crystal & symmetry & functional & volume by the RPA [Å³ per atom] & expt. \\
\hline
NaBTeO5 & C2 & the RPA on the volume (on PBEsol's orbitals) & 10.00 & - \\
potassium lithium uranium oxide (K$_2$Li$_4$UO$_6$) & P$\bar{3}$m1, trigonal & the RPA on the volume (on PBEsol's orbitals) & 13.63 & volume 13.64 Å³/atom (diffraction) \\
tetragonal CsAgCl$_2$ & - & the RPA on the volume (on PBEsol's orbitals) & 30.88 & CsAgCl2 (Cmcm): volume 29.84 Å³/atom (diffraction) \\
ordered Hg$_{0.2}$Zn$_{0.8}$S & I$\bar{4}$, tetragonal & the RPA on the volume (on PBEsol's orbitals) & 20.71 & - \\
LiBeP & P4/nmm & the RPA on the volume (on PBEsol's orbitals) & 12.90 & volume 13.15 Å³/atom (diffraction) \\
Fr4TlIBr4 & P4mm & the RPA on the volume (on PBEsol's orbitals) & 40.12 & - \\
B2 C2 Ca1 & I4/mcm, tetragonal & the RPA on the volume (on PBEsol's orbitals) & 10.61 & - \\
spinel silver(I) molybdate & - & the RPA on the volume (on PBEsol's orbitals) & 14.59 & volume 14.45 Å³/atom (298 K, diffraction) \\
sodium barium copper oxide (NaBa$_2$CuO$_4$) & P4/mmm, tetragonal & the RPA on the volume (on PBEsol's orbitals) & 16.04 & - \\
cubic antiperovskite Rb$_3$OBr & - & the RPA on the volume (on PBEsol's orbitals) & 32.56 & - \\
NiAs-type MgTe & P63/mmc & the RPA on the volume (on PBEsol's orbitals) & 25.88 & MgTe (P63mc): volume 33.00 Å³/atom (diffraction) \\
lithium molybdenum oxide (LiMoO$_2$) & F$\bar{4}$3m, cubic & the RPA on the volume (on PBEsol's orbitals) & 9.11 & - \\
Ag1 At4 Cs2 Fr1 & I$\bar{4}$2m, tetragonal & the RPA on the volume (on PBEsol's orbitals) & 47.97 & - \\
B2 Be1 C2 & Cc, monoclinic & the RPA on the volume (on PBEsol's orbitals) & 7.87 & - \\
cubic strontium difluoride & Fm$\bar{3}$m, cubic & the RPA on the volume (on PBEsol's orbitals) & 16.17 & volume 16.26 Å³/atom (diffraction) \\
ordered RbI$_{0.8}$Br$_{0.2}$ & P$\bar{6}$m2, hexagonal & the RPA on the volume (on PBEsol's orbitals) & 46.91 & - \\
magnesium beryllium phosphide (MgBe$_2$P$_2$) & P$\bar{3}$m1, trigonal & the RPA on the volume (on PBEsol's orbitals) & 14.17 & - \\
sodium zinc sulfide (Na$_2$ZnS$_2$) & I$\bar{4}$2d, tetragonal & the RPA on the volume (on PBEsol's orbitals) & 20.24 & - \\
B2 Hg1 S4 & P2$_1$/c, monoclinic & the RPA on the volume (on PBEsol's orbitals) & 20.66 & - \\
Ge2 Li1 Na3 O6 & P1, triclinic & the RPA on the volume (on PBEsol's orbitals) & 13.10 & - \\
Rb2SiS3 & C2/m & the RPA on the volume (on PBEsol's orbitals) & 29.17 & volume 29.48 Å³/atom (296 K, diffraction) \\
octalithium stannate & R$\bar{3}$, rhombohedral & the RPA on the volume (on PBEsol's orbitals) & 8.75 & volume 8.77 Å³/atom (diffraction) \\
CuBS2 & I-42d & the RPA on the volume (on PBEsol's orbitals) & 14.10 & - \\
indium(II) sulfide & Pnnm, orthorhombic & the RPA on the volume (on PBEsol's orbitals) & 23.46 & volume 23.29 Å³/atom (diffraction) \\
Br2 Cl2 Fr2 Pd1 & Cmce, orthorhombic & the RPA on the volume (on PBEsol's orbitals) & 36.19 & - \\
layered perovskite K$_2$MgF$_4$ & - & the RPA on the volume (on PBEsol's orbitals) & 14.77 & - \\
disodium chromate & Cmcm, orthorhombic & the RPA on the volume (on PBEsol's orbitals) & 13.84 & volume 13.84 Å³/atom (diffraction) \\